When Cu2GaN2I (I-4m2, no. 119) is calculated with GGA-PBE (remark: doubtful), the lattice constant c is 11.14 Å. We ran r2SCAN meta-GGA on tetragonal WO3 (P4/ncc) (remark: doubtful) and found that its lattice constant c is 7.909 Å and its mean distance to the nearest neighbour is 1.830 Å. When WO3 (P4/ncc) is measured, a = 5.288, c = 7.863 Å (diffraction). When S (Pbam) is calculated with PBE+D3(BJ), the lattice constant c is 2.526 Å, the density is 2.581 g/cm³, the mean distance to the nearest neighbour is 2.009 Å, the shortest distance from S to its first shell of neighbours is 2.009 Å and the longest distance from S to its first shell of neighbours is 2.009 Å. In experiments on S (octahedral (orthorhombic), Fddd), the density is 2.07 g/cm³ (273 K). When Ba3ZrTi2O9 (P4mm, no. 99) (+2% uniaxial strain along [100]) is calculated with GGA-PBEsol, the lattice constant c is 12.09 Å, the density is 6.085 g/cm³, the mean distance to the nearest neighbour is 2.155 Å, the shortest distance from O to its first shell of neighbours is 1.887 Å, the longest distance from O to its first shell of neighbours is 2.083 Å and the mean transverse strain is -0.553 %. We ran DFT-LDA on Au2SrSnO4 (P-3m1, no. 164) (+1.2% biaxial strain in the (10-10) plane) and found that its lattice constant c is 12.33 Å, its density is 8.310 g/cm³, its mean distance to the nearest neighbour is 2.044 Å, its shortest distance from Sr to its first shell of neighbours is 2.410 Å, its longest distance from Sr to its first shell of neighbours is 2.414 Å and its strain normal to the (10-10) plane is -1.735 %. We ran PBE+D3(BJ) on bismuth sulfide (Bi2S3) (R-3m, no. 166) (+2% uniaxial strain along [11-20]) and found that its lattice constant c is 27.14 Å, its density is 6.678 g/cm³, its mean distance to the nearest neighbour is 2.774 Å, its shortest distance from S to its first shell of neighbours is 2.726 Å, its longest distance from S to its first shell of neighbours is 2.974 Å and its mean transverse strain is -0.676 %. Experimentally, unstrained Bi2S3 (orthorhombic, Pnma) has a density of 6.78 g/cm³ (298 K). When Ti5Al2C3 (R-3m) (-0.5% biaxial strain in the (10-10) plane) is calculated with GGA-PBEsol, the lattice constant c is 47.97 Å, the density is 4.270 g/cm³, the mean distance to the nearest neighbour is 2.235 Å, the shortest distance from C to its first shell of neighbours is 2.053 Å, the longest distance from C to its first shell of neighbours is 2.176 Å and the strain normal to the (10-10) plane is 0.218 %. In the lab, unstrained Ti5Al2C3 (R-3m) shows a = 3.064, c = 48.23 Å (powder, X-ray diffraction). When Mo2CuNiAl8 (P4/mmm) (-3.6% biaxial strain in the (100) plane) is calculated with GGA-PBEsol, the lattice constant c is 5.320 Å, the density is 4.431 g/cm³, the mean distance to the nearest neighbour is 2.522 Å, the shortest distance from Al to its first shell of neighbours is 2.512 Å, the longest distance from Al to its first shell of neighbours is 3.213 Å and the strain normal to the (100) plane is 3.948 %. We ran r2SCAN meta-GGA on ordered HgS0.25Se0.75 (P3m1, no. 156) (remark: doubtful) and found that its lattice constant c is 14.19 Å. When Ge4Se3Te (Pm) (-1% biaxial strain in the (001) plane) is calculated with r2SCAN+rVV10 (remark: doubtful: two programs disagree under rev-vdW-DF2), the lattice constant c is 11.21 Å, the longest distance from Ge to its first shell of neighbours is 2.779 Å and the strain normal to the (001) plane is 0.554 %. We ran GGA-PBEsol on α-zinc phosphide (+2% biaxial strain in the (100) plane) and found that its lattice constant c is 11.44 Å, its density is 4.659 g/cm³, its mean distance to the nearest neighbour is 2.354 Å, its shortest distance from Zn to its first shell of neighbours is 2.311 Å, its longest distance from Zn to its first shell of neighbours is 2.602 Å and its strain normal to the (100) plane is -1.182 %. In the lab, unstrained Zn3P2 (P42/nmc) shows a density of 4.55 g/cm³ (288 to 298 K). In the lab, unstrained Zn3P2 (tetragonal, P42/nmc) shows a = 8.113, c = 11.473 Å. We ran GGA-PBE on InPS4 (I-4, no. 82) (+2% uniaxial strain along [100]) and found that its lattice constant c is 9.029 Å, its density is 2.875 g/cm³, its mean distance to the nearest neighbour is 2.138 Å, its shortest distance from In to its first shell of neighbours is 2.525 Å, its longest distance from In to its first shell of neighbours is 2.527 Å and its mean transverse strain is -0.390 %. Experimentally, unstrained InPS4 (tetragonal, I-4) has c = 9 Å and a density of 3.16 g/cm³. When ordered In0.125Al0.875N (P3m1, no. 156) (-1% biaxial strain in the (10-10) plane) is calculated with GGA-PBEsol, the lattice constant c is 20.24 Å, the density is 3.959 g/cm³, the mean distance to the nearest neighbour is 1.895 Å, the shortest distance from In to its first shell of neighbours is 2.044 Å, the longest distance from In to its first shell of neighbours is 2.177 Å and the strain normal to the (10-10) plane is 0.688 %. We ran GGA-PBEsol on Y2PCl3 (P4/mmm) (-1.5% biaxial strain in the (100) plane) and found that its lattice constant c is 5.152 Å, its density is 3.436 g/cm³, its mean distance to the nearest neighbour is 2.616 Å, its shortest distance from Y to its first shell of neighbours is 2.576 Å, its longest distance from Y to its first shell of neighbours is 2.743 Å and its strain normal to the (100) plane is 0.274 %. We ran r2SCAN+D3(BJ) on HfSeS (P3m1, no. 156) (remark: doubtful) and found that its lattice constant c is 12.20 Å. When MnFePtNi5 (P4/mmm, no. 123) (-1.5% biaxial strain in the (100) plane) is calculated with GGA-PBEsol, the lattice constant c is 7.006 Å, the density is 10.99 g/cm³, the mean distance to the nearest neighbour is 2.472 Å, the shortest distance from Ni to its first shell of neighbours is 2.449 Å, the longest distance from Ni to its first shell of neighbours is 2.572 Å and the strain normal to the (100) plane is 1.700 %. When defect chalcopyrite zinc thiogallate (+1% uniaxial strain along [100]) is calculated with r2SCAN meta-GGA, the lattice constant c is 10.36 Å, the density is 3.767 g/cm³, the mean distance to the nearest neighbour is 2.293 Å, the shortest distance from Ga to its first shell of neighbours is 2.284 Å, the longest distance from Ga to its first shell of neighbours is 2.290 Å and the mean transverse strain is -0.311 %. Experimentally, unstrained ZnGa2S4 (defect chalcopyrite, I-4) has a = 5.274, c = 10.44 Å (298 K, structure uncertain) and a density of 3.8 g/cm³ (structure assignment uncertain). When rhombohedral Ba2BiTaO6 (+0.8% biaxial strain in the (10-10) plane) is calculated with GGA-PBEsol, the lattice constant c is 14.77 Å, the shortest distance from O to its first shell of neighbours is 1.996 Å and the longest distance from O to its first shell of neighbours is 2.001 Å. When tetragonal barium titanate (P4mm, no. 99) (+1.5% biaxial strain in the (100) plane) is calculated with GGA-PBEsol, the lattice constant c is 4.121 Å, the density is 5.954 g/cm³, the mean distance to the nearest neighbour is 2.083 Å, the shortest distance from Ti to its first shell of neighbours is 1.822 Å, the longest distance from Ti to its first shell of neighbours is 2.300 Å and the strain normal to the (100) plane is -0.994 %. In the lab, unstrained BaTiO3 (P4mm) shows a density of 5.9 g/cm³. In the lab, unstrained BaTiO3 (tetragonal perovskite, P4mm) shows a = 3.992, c = 4.036 Å (298 K). We ran GGA-PBE on Al2AsSb (R3m) (+1.6% biaxial strain in the (10-10) plane) and found that its lattice constant c is 21.10 Å, its density is 3.794 g/cm³, its mean distance to the nearest neighbour is 2.558 Å, its shortest distance from Sb to its first shell of neighbours is 2.646 Å, its longest distance from Sb to its first shell of neighbours is 2.723 Å and its strain normal to the (10-10) plane is -0.981 %. When nickel monoaluminide (NiAl) (R-3m, no. 166) (-0.8% uniaxial strain along [1-100]) is calculated with GGA-PBEsol, the lattice constant c is 11.59 Å, the density is 5.848 g/cm³, the mean distance to the nearest neighbour is 2.480 Å, the shortest distance from Al to its first shell of neighbours is 2.480 Å, the longest distance from Al to its first shell of neighbours is 2.713 Å and the mean transverse strain is 0.272 %. As measured, unstrained NiAl (CsCl type (B2), Pm-3m) has a density of 5.91 g/cm³ (theoretical density). When ordered ZrGe0.5Si0.5O4 (I-4, no. 82) (-1.5% biaxial strain in the (110) plane) is calculated with GGA-PBE, the lattice constant c is 10.50 Å, the density is 5.556 g/cm³, the mean distance to the nearest neighbour is 1.793 Å, the shortest distance from Si to its first shell of neighbours is 1.664 Å, the longest distance from Si to its first shell of neighbours is 1.676 Å and the strain normal to the (110) plane is 1.266 %. When Sr2TiRuO6 (P4/mmm) (+2.4% biaxial strain in the (100) plane) is calculated with r2SCAN meta-GGA, the lattice constant c is 8.055 Å, the density is 5.567 g/cm³, the mean distance to the nearest neighbour is 2.128 Å, the shortest distance from Sr to its first shell of neighbours is 2.775 Å, the longest distance from Sr to its first shell of neighbours is 2.863 Å and the strain normal to the (100) plane is -1.217 %. We ran GGA-PBEsol on Sr2CuCoO6 (P4/mmm, no. 123) (-2% uniaxial strain along [100]) and found that its lattice constant c is 7.668 Å, its density is 5.966 g/cm³, its mean distance to the nearest neighbour is 2.024 Å, its shortest distance from Cu to its first shell of neighbours is 1.868 Å, its longest distance from Cu to its first shell of neighbours is 1.993 Å and its mean transverse strain is 0.654 %. We ran GGA-PBE on ε-iron (+2.25% biaxial strain in the (10-10) plane) (remark: doubtful) and found that its lattice constant c is 3.973 Å, its density is 8.836 g/cm³, its mean distance to the nearest neighbour is 2.439 Å, its shortest distance from Fe to its first shell of neighbours is 2.439 Å, its longest distance from Fe to its first shell of neighbours is 2.514 Å and its strain normal to the (10-10) plane is -1.272 %. In the lab, unstrained Fe (bcc, Im-3m) shows a density of 7.874 g/cm³ (293 K). When AlInGa2O6 (P-3m1) (+1.5% biaxial strain in the (10-10) plane) is calculated with GGA-PBE, the lattice constant c is 12.28 Å, the density is 5.601 g/cm³, the mean distance to the nearest neighbour is 1.984 Å, the shortest distance from Ga to its first shell of neighbours is 1.869 Å, the longest distance from Ga to its first shell of neighbours is 2.045 Å and the strain normal to the (10-10) plane is -1.531 %. When ZnBi2SnO6 (R3, no. 146) (+1.5% uniaxial strain along [11-20]) is calculated with GGA-PBEsol, the lattice constant c is 14.19 Å, the density is 8.631 g/cm³, the mean distance to the nearest neighbour is 2.089 Å, the shortest distance from O to its first shell of neighbours is 2.026 Å, the longest distance from O to its first shell of neighbours is 2.531 Å and the mean transverse strain is -0.563 %. We ran GGA-PBE on silica (SiO2) (P6_322, no. 182) (-1.5% biaxial strain in the (11-20) plane) and found that its lattice constant c is 8.499 Å. In experiments on unstrained SiO2 (tridymite, hexagonal P6322), a = 5.05, c = 8.25 Å (high-temperature form, exists 350-465 C). When Fe2Co2Pd (I4mm, no. 107) (+0.75% biaxial strain in the (100) plane) is calculated with DFT-LDA, the lattice constant c is 15.67 Å, the density is 9.766 g/cm³, the mean distance to the nearest neighbour is 2.418 Å, the shortest distance from Co to its first shell of neighbours is 2.342 Å, the longest distance from Co to its first shell of neighbours is 2.787 Å and the strain normal to the (100) plane is -0.744 %. We ran GGA-PBEsol on AlLuO3 (P3m1) (remark: doubtful) and found that its lattice constant c is 6.273 Å. We ran rev-vdW-DF2 on boron nitride (BN) (P-6m2, no. 187) (remark: doubtful) and found that its lattice constant c is 6.523 Å. In the lab, BN (P-6m2) shows a = 2.504, c = 6.661 Å (α, hexagonal). We ran r2SCAN meta-GGA on RhHgPb4 (I422) (-0.75% uniaxial strain along [100]) and found that its lattice constant c is 5.753 Å, its density is 12.34 g/cm³, its mean distance to the nearest neighbour is 3.015 Å, its shortest distance from Rh to its first shell of neighbours is 2.877 Å, its longest distance from Rh to its first shell of neighbours is 3.107 Å and its mean transverse strain is 0.284 %.